At the PBE+D3(BJ) level, the tin zinc oxide Sn$_2$ZnO$_3$ (Cmm2) (under 3 GPa pressure) (remark: doubtful: the gap is so narrow that the bands may be inverted) shows a m$_e$* of 0.41 m_0.

According to DFT (PBE), the Ir-Cu-Al compound IrCuAl$_2$ (P4/mmm) ((100)-plane biaxial strain: -2%) has a cell volume per atom of 13.3 Å3/atom.

At the PET-OMat-S (machine-learned potential) level, the ruthenium cobalt palladium silicide RuCoPdSi$_6$ (P3m1) shows a bulk modulus of 147 GPa.

At the r2SCAN+rVV10 level, NbOI2 (C2) (-3% uniaxial strain along [001], other dimensions held) shows a strain energy of 8.092 meV per atom and a σ$_{uniaxial}$ (tensile > 0) of -3.313 GPa.

Experiment gives Mg2As2O7 (C2/m) a volume of 11.77 Å³/atom (diffraction). According to LAK, thortveitite-type Mg$_2$As$_2$O$_7$ has a cell volume per atom of 12.0 Å3/atom.

In the lab, LiGaGe (P63mc) shows a volume of 17.07 Å³/atom (diffraction). According to AM05, LiGaGe (P63mc) has a cell volume per atom of 17.2 Å3/atom.

At the DFT (PBE) level, the barium lanthanum ruthenium oxide BaLaRu$_2$O$_6$ (Fm$\bar{3}$m) shows an a-axis lattice constant of 8.022 Å, a crystal density of 7.390 g/cm3 and an average nearest-neighbor distance of 2.172 Å.

According to r2SCAN+rVV10, TiSi$_2$O$_6$ (C2) (remark: doubtful) has a hole conductivity effective mass (directional harmonic mean) of 3.071 m_0.

According to DFT (PBEsol), CdZn5S6 (P3m1) (+3% biaxial strain in the (0001) plane) has an a-axis lattice constant of 3.942 Å, a lattice parameter c of 18.62 Å, a crystal density of 4.186 g/cm3, an average nearest-neighbor distance of 2.347 Å, a minimum first-shell coordination distance d$_{min}$ of Zn of 2.324 Å and a maximum first-shell Zn–neighbour separation r$_{max}$ of 2.380 Å.

According to DFT (PBE), the Ag-Ni-Sn compound Ag$_2$Ni$_3$Sn$_2$ (C2/m) has an a-axis lattice constant of 11.99 Å, a lattice parameter b of 4.056 Å, a lattice parameter c of 5.405 Å, a crystal density of 8.463 g/cm3, an average nearest-neighbor distance of 2.597 Å and a cell angle beta (conventional cell) of 110.1 degrees.

As measured, unstrained MnO2 (P42/mnm) has a volume of 9.25 Å³/atom (diffraction). At the DFT (PBE) level, MnO2 (P42nm) (-1.5% biaxial strain in the (001) plane) shows a cell volume per atom of 9.2 Å3/atom.

At the SCAN level, the tantalum niobium oxide TaNb$_3$O$_8$ (Cmmm) shows a calculated band-gap energy of 0.00 eV.

According to PET-OMAD-S (machine-learned potential), NbSiC2 (R3m) has an elastic modulus C$_{44}$ of 47.89 GPa, an isotropic Poisson ratio (VRH) of 0.325, an aggregate compressional wave velocity V$_P$ of 7.784 km/s, a polycrystalline transverse sound velocity of 3.961 km/s and an elastic Debye temperature θ$_D$ of 574.6 K.

At the PW91 level, the Pt-Ni-Cu compound Pt$_2$NiCu$_9$ (P4/mmm) ((110)-plane biaxial strain: -2%) (remark: doubtful) shows a N(E) within ~0.4 eV of E$_F$ of 0.448 states/eV per atom.

At the PET-OMat-S (machine-learned potential) level, the Ni-Pd compound NiPd (C2/m) (remark: without LO-TO splitting) shows an ω$_{max}$(Γ) of 250 cm⁻¹.

As measured, TiO2 (phase not stated) has a band gap of 3.0 eV (298 K). According to GW (G0W0@PBE), fluorite TiO$_2$ has a calculated band-gap energy of 2.20 eV.

According to DFT-LDA, a 2D slab of HfSSe has an ionization energy of 5.90 eV.

At the DFT (PBEsol) level, Mn2SeTe (P-6m2) (-1.2% uniaxial strain along [0001]) (remark: doubtful) shows a N(E) within ~0.2 eV of E$_F$ of 0.265 states/eV per atom.

When unstrained AlP (F-43m) is measured, the band gap is 2.45 eV (300 K, indirect). At the GW (G0W0@PBE) level, the aluminum phosphide AlP (F$\bar{4}$3m) (with the lattice vectors of AlAs) shows a calculated band-gap energy of 2.49 eV.

According to DFT (PBE), the lanthanum lutetium aluminum oxide LaLuAl$_2$O$_6$ (I$\bar{4}$2m) (under uniaxial strain of +3.6% in the [001] direction) has a mean ε$_{trans}$ of -1.152 %.

According to r2SCAN meta-GGA, the scandium yttrium nitride Sc$_4$YN$_5$ (I4/mmm) (remark: without LO-TO splitting) has an ω$_{max}$(Γ) of 665 cm⁻¹.

According to r2SCAN+rVV10, the cadmium tin oxide CdSnO$_2$ (P4mm) has an a-axis lattice constant of 3.884 Å, a lattice parameter c of 4.410 Å, a crystal density of 6.568 g/cm3 and an average nearest-neighbor distance of 2.185 Å.

At the HSEsol level, SiSn (Imm2) ((001)-plane biaxial strain: +1.2%) shows a calculated band-gap energy of 0.23 eV.

At the DFT-LDA level, Hf3ZrO8 (C2/m) shows an a-axis lattice constant of 9.578 Å, a lattice parameter b of 6.383 Å, a lattice parameter c of 4.789 Å, a crystal density of 8.560 g/cm3, an average nearest-neighbor distance of 2.066 Å and a cell angle beta (conventional cell) of 90.07 degrees.

According to mBJ, orthorhombic ZnSiN2 (Pna21) has a m$_e$* of 0.36 m_0.

At the DFT (PBEsol) level, a sheet of SnGeSb4S8 shows an ionization energy of 5.53 eV.

At the DFT (PBE) level, the dysprosium iron zinc germanide Dy$_4$FeZn$_4$Ge$_6$ (Cmc2$_1$) shows an a-axis lattice constant of 4.214 Å, a lattice parameter b of 18.57 Å and a lattice parameter c of 15.27 Å.

According to SevenNet-l3i5+D3(BJ) (machine-learned potential), the strontium bismuth oxide Sr$_4$Bi$_2$O (I4/mmm) has a cell volume per atom of 31.1 Å3/atom.

According to DFT-LDA, α-SnO ((001)-plane biaxial strain: -3%) has a minimum optical phonon frequency ω$_{min}$ at the Γ point (imaginary modes negative) of 123.8 cm⁻¹.

According to DFT (PBE), the hafnium zirconium copper silicide HfZrCu$_2$Si$_4$ (P4mm) ((001)-plane biaxial strain: -1%) has a N(E) within ~0.2 eV of E$_F$ of 0.384 states/eV per atom, a strain energy of 2.415 meV per atom and a mean in-plane stress (negative in compression) of -2.506 GPa.

At the mBJ+SOC level, YSeH (P$\bar{6}$m2) ((0001)-plane biaxial strain: +1%) shows a m$_e$* of 0.31 m_0.

At the GFN1-xTB (tight binding) level, a 2D slab of NbMoS$_3$Se (uniaxially strained by +1.5% along a shortest lattice vector) shows a N(E) within ~0.2 eV of E$_F$ of 0.834 states/eV per atom, a strain energy of 1.539 meV per atom and a uniaxial stress as force per unit width (positive for tension) of 0.925 N/m.